rev-vdW-DF2 predicts that Nb₂PtTe₆ (space group No. 12) has a heat of formation of -0.40 eV/atom. r²SCAN predicts that EuCuAs (space group I41md) has a N(E) within ~0.2 eV of EF of 1.435 states/eV per atom, a spin polarization near the Fermi level of 99.69 % and a largest on-site spin moment of 6.473 μB. When EuCuAs (P63/mmc) is measured, the ordered moment is 6.95 μB (for Eu, at 1.5 K, by neutron diffraction, on a powder). GGA-PBEsol gives Al₅AgIrY (space group No. 12) (uniaxially strained by +2% along [010]) a N(E) within ~0.4 eV of EF of 0.346 states/eV per atom, a ΔE vs. the undeformed cell of 2.637 meV atom⁻¹ and a uniaxial stress (+ tensile, − compressive) of 2.248 GPa. r²SCAN predicts that Rb2WClI2Br3 (space group Fmm2) (+0.5% uniaxial strain along [100]) has a N(E) within ~0.2 eV of EF of 1.171 states/eV per atom. BLYP gives ZrTeSe (space group No. 1) (ordered, space group P1, 54% unlike pairs) (remark: doubtful: it includes the strain energy of another functional's geometry) an energy per atom referenced to the Cm atomic arrangement of 26.09 meV atom⁻¹. GGA-PBEsol predicts that MgTlSbBr₆ (space group No. 163) has a heat of formation of -1.09 eV/atom. PET-OMat-S (machine-learned potential) gives Al₂Au₂Li₂Sr (space group No. 166) (cell parameters taken from SrMg₂Au₂Al₂) an elastic constant C44 of 10.02 GPa, a ν_VRH of 0.275, a longitudinal sound speed in the polycrystalline material of 2.612 km s⁻¹, a transverse sound velocity vt of the polycrystalline aggregate of 1.455 km s⁻¹ and an elastic-constant Debye temperature TD of 170.3 K. rSCAN predicts that CTe2 (space group Cmce) has a computed lowest direct bandgap of 0.915 eV. r2SCAN+D3(BJ) gives C23H11F5Te2S2 (space group P-1) an electron effective mass m* of 2.74 m₀. HSE06+BSE predicts that SiCl3 (space group R-3) has a median optical transition energy of 9.200 eV. SevenNet-0 (machine-learned potential) predicts that Ba2Zr2N5 (space group P4/mmm) (on the lattice of Ba2Zr2O5) has a polycrystalline shear modulus in the Voigt-Reuss-Hill approximation of 34.73 GPa, an E_VRH of 94.65 GPa, an elastic constant C11 of 181.0 GPa, an elastic constant C12 of 143.1 GPa, an elastic constant C13 of 88.21 GPa and an elastic constant C33 of 111.4 GPa. TM predicts that GaRuMnNb (space group No. 216) (ε_biax = -4.5% in the (001) plane, all other strains zero) has a net spin moment of 0.22 μB/atom. rVV10 gives TaNiTe5 (space group Cmcm) a heat of formation of -0.21 eV/atom. BLYP gives NbZr₂CrN₄ (space group No. 12) a net spin moment of 0.26 μB/atom. SevenNet-0 (machine-learned potential) gives Cu₃AlTi (space group No. 166) (ordered, space group R3̄m, 57% unlike pairs) (remark: doubtful: a label or description may not fit the structure that was computed) a total energy with respect to the R3m configuration with 57% unlike-atom pairs of 7.763 meV atom⁻¹. OFR2 gives BiTi (space group No. 221) an atomic volume of 21.1 Å3/atom. r²SCAN predicts that VLuO₃ perovskite (under 5 GPa pressure) has a net spin moment of 0.40 μB/atom. PBEsol+SOC gives AgTi₂ (space group No. 65) a net spin moment of 0.24 μB/atom. HSE predicts that TiNbSb (space group I4mm) has a heat of formation of -0.43 eV/atom. GGA-PBEsol gives Mn₄GeC₂As (space group No. 187) a heat of formation of -0.14 eV/atom. GGA-PBEsol gives Co₂Ir₃ (space group No. 65) (remark: without LO-TO splitting) a highest phonon wavenumber at q = 0 (without LO–TO splitting) of 343 cm⁻¹. HSE03 gives Ca₂GeS₃ (space group No. 15) a computed VBM–CBM gap of 2.75 eV. LDA gives Ti3N2 (space group R-3c) a N(E) within ~0.2 eV of EF of 0.444 states/eV per atom. r2SCAN+D3(BJ) predicts that Ti₂HfS₆ (space group No. 12) (cell parameters taken from HfZr₂S₆) has a mean nearest-neighbor separation of 2.467 Å and a mean Ti-site bond distance (CN = 6) of 2.476 Å.